Calculated properties

With DFT-HSE06, we obtain for In4Bi3Sb [I4mm] a mean atomic volume of 30.2 Å^3/atom.
Calculations on rhombohedral CdAs₂PbO₆ [R3] with DFT-PBEsol yield a mean atomic volume of 16.4 Å^3/atom.
Calculations on CrB-type YCo [Cmcm] with MACE-MPA-0 (machine-learned potential) yield a mean atomic volume of 20.3 Å^3/atom.
With DFT (LDA), we obtain for hexagonal AuRhO₂ [P6₃/mmc] a mean atomic volume of 12.2 Å^3/atom.
Calculations on rhombohedral Ge₃C [R3m] with DFT-PBEsol yield a mean atomic volume of 17.1 Å^3/atom.
Calculations on ScSbO4 [Cmmm] (-3% biaxial strain in the (010) plane) with MACE-MPA-0 (machine-learned potential) yield a mean atomic volume of 11.7 Å^3/atom.
In the lab, CsIO3 (R3m) shows a volume of 20.37 Å³/atom (296 K, diffraction). With DFT-PBEsol, we obtain for rhombohedral CsIO₃ [R3m] a mean atomic volume of 19.7 Å^3/atom.
When ZrSi2 (Cmcm) is measured, the volume is 16.71 Å³/atom (diffraction). Calculations on C49 ZrSi₂ with DFT-PBEsol yield a mean atomic volume of 16.3 Å^3/atom.
Calculations on monoclinic Ti₃W₅ [C2] with DFT-r2SCAN yield a mean atomic volume of 15.9 Å^3/atom.
Measurements on ZrS (P4/nmm) find a volume of 19.88 Å³/atom (diffraction). With DFT (LDA), we obtain for hexagonal ZrS [P6̄2m] a mean atomic volume of 18.9 Å^3/atom.
Experiment gives CdS (F-43m) a volume of 24.81 Å³/atom (diffraction). Calculations on rhombohedral CdS [R3m] with PET-MAD-S 1.6 (machine-learned potential) yield a mean atomic volume of 25.4 Å^3/atom.
Calculations on tetragonal Ca₅Se₄Te [I4/m] with SevenNet-l3i5 (machine-learned potential) yield a mean atomic volume of 27.8 Å^3/atom.
Calculations on tetragonal CsRbLi₂S₂ [P4mm] with PET-MAD-S 1.6 (machine-learned potential) yield a mean atomic volume of 24.9 Å^3/atom.
With DFT (LDA), we obtain for trigonal SnPbGe₂Te₆ [P312] (+0.5% biaxial strain in the (0001) plane) a mean atomic volume of 30.5 Å^3/atom.
Calculations on orthorhombic ScTlTe₃ [Cmc2₁] with r2SCAN+rVV10 yield a mean atomic volume of 33.3 Å^3/atom.
Calculations on CoPtNi [Imm2] with DFT-r2SCAN yield a mean atomic volume of 12.4 Å^3/atom.
With DFT-HSE06, we obtain for rhombohedral Ru₂CoAl₄ [R3̄m] a mean atomic volume of 14.0 Å^3/atom.
Calculations on BaVF6 [R-3m] with WC yield a mean atomic volume of 14.0 Å^3/atom.
With PET-OMAD-S (machine-learned potential), we obtain for YLiSTe [R-3m] a mean atomic volume of 24.2 Å^3/atom.
Calculations on orthorhombic Au₄AgSn₃ [Pmm2] with optPBE-vdW yield a mean atomic volume of 23.5 Å^3/atom.
Calculations on Nb3Mo5 [Im-3m] with DFT-PBEsol yield a mean atomic volume of 16.0 Å^3/atom.
With DFT-HSE06, we obtain for cubic K₂YO₆I [Fm3̄m] a mean atomic volume of 13.9 Å^3/atom.
Calculations on monoclinic In₄BAsP₂Sb₂ [Cm] with PET-MAD-S 1.6+D3(BJ) (machine-learned potential) yield a mean atomic volume of 25.6 Å^3/atom.
Calculations on ZrVI6 [P-31m] (at 8 GPa) with rVV10 (remark: not the ground state) yield a mean atomic volume of 29.4 Å^3/atom.
With DFT-PBEsol, we obtain for orthorhombic LiGaSSe [I2₁2₁2₁] a mean atomic volume of 21.3 Å^3/atom.
In experiments on Nb3Ga (Pm-3n), the volume is 17.21 Å³/atom (diffraction). Calculations on A15 Nb₃Ga [Pm3̄n] with DFT-PBEsol yield a mean atomic volume of 16.8 Å^3/atom.
With PET-OMat-S (machine-learned potential), we obtain for trigonal SnGe₄Si₇ [P3m1] a mean atomic volume of 22.5 Å^3/atom.
With r2SCAN+SOC, we obtain for trigonal SrBaCu₂As₂ [P3̄m1] a mean atomic volume of 23.7 Å^3/atom.
With r2SCAN+SOC, we obtain for monoclinic Y₂ScPt₆Pd₃ [C2/m] a mean atomic volume of 16.7 Å^3/atom.
Calculations on hexagonal SrMgGa₄ [P6/mmm] with DFT-r2SCAN yield a mean atomic volume of 21.3 Å^3/atom.
Calculations on monoclinic HfZr₂C₂ [C2/m] with HSE12s yield a mean atomic volume of 15.3 Å^3/atom.
Experimentally, Ge (Fd-3m) has a volume of 22.64 Å³/atom (298 K, diffraction). Calculations on hexagonal-diamond Ge [P63/mmc] with GFN1-xTB (tight binding) yield a mean atomic volume of 24.3 Å^3/atom.